Computed values

[r2SCAN+rVV10] ThIBr [P6_3/mmc, No. 194]: volume per atom = 33.3 Å3/atom
[DFT (r2SCAN)] RuSi4P4 [P21]: volume per atom = 16.9 Å3/atom
[r2SCAN+U] beryllium vanadium oxide BeVO2 [P3m1, No. 156]: volume per atom = 8.7 Å3/atom
[DFT (r2SCAN)] titanium iron silicide Ti3Fe9Si4 [R-3m, No. 166]: volume per atom = 11.1 Å3/atom
[r2SCAN+rVV10] chiolite (Na5Al3F14): volume per atom = 11.2 Å3/atom; vs experiment: volume = 11.63 Å³/atom (diffraction)
[DFT (r2SCAN)] strontium manganese iron oxide Sr2MnFeO6 [Fm-3m, No. 225]: volume per atom = 11.2 Å3/atom
[r2SCAN+rVV10] LiZnPS4 [I-4, No. 82]: volume per atom = 19.7 Å3/atom; vs experiment: volume = 20.96 Å³/atom (diffraction)
[DFT (r2SCAN)] titanium tungsten phosphide TiWP2 [P6_3/mmc, No. 194]: volume per atom = 14.8 Å3/atom
[DFT (r2SCAN)] CuGeO3 [Pnma, No. 62]: volume per atom = 10.7 Å3/atom; vs experiment: CuGeO3 (Pmma): volume = 11.95 Å³/atom (diffraction)
[DFT (r2SCAN)] TaV2B6 [P6/mmm]: volume per atom = 8.2 Å3/atom
[DFT (r2SCAN)] thulium magnesium sulfide Tm4MgS7 [P6_3, No. 173]: volume per atom = 23.9 Å3/atom
[DFT (r2SCAN)] Hf3Ni3SbAs3 [R3c, No. 161]: volume per atom = 16.5 Å3/atom
[DFT (r2SCAN)] BeSiP2 [Pna2_1, No. 33]: volume per atom = 16.7 Å3/atom
[DFT-PBE] terbium niobium oxide Tb4Nb2O11 [P2, No. 3]: volume per atom = 13.7 Å3/atom
[r2SCAN+U] lead manganese oxide PbMnO3 [R3, No. 146]: volume per atom = 13.3 Å3/atom
[r2SCAN+U] strontium tantalum vanadium oxide Sr2TaVO6 [C2, No. 5]: volume per atom = 12.5 Å3/atom
[DFT (r2SCAN)] SrAu2 [Fd-3m]: volume per atom = 23.0 Å3/atom; vs experiment: SrAu2 (Imma): volume = 24.15 Å³/atom (diffraction)
[r2SCAN+D4] NbIBr3 [Cc]: volume per atom = 31.0 Å3/atom
[hybrid DFT (HSE06)] ideal β-cristobalite SiO2: volume per atom = 16.9 Å3/atom; vs experiment: volume = 15.04 Å³/atom (diffraction)
[DFT-PBE] K3Br3F10 [Cmmm]: volume per atom = 27.5 Å3/atom
[DFT (r2SCAN)] scandium nickel arsenide Sc3Ni2As2 [R-3m, No. 166]: volume per atom = 18.1 Å3/atom
[DFT (r2SCAN)] bismuth magnesium oxide Bi2MgO6 [P4_2/mnm, No. 136]: volume per atom = 12.7 Å3/atom
[r2SCAN+U] cesium barium chromium fluoride CsBa2Cr2F11 [I4/mmm, No. 139]: volume per atom = 17.2 Å3/atom; vs experiment: volume = 17.24 Å³/atom (293 K, diffraction)
[DFT (r2SCAN)] europium titanium oxide Eu2TiO5 [P2_1/m, No. 11]: volume per atom = 14.0 Å3/atom; vs experiment: Eu2TiO5 (Pnma): volume = 14.05 Å³/atom (diffraction)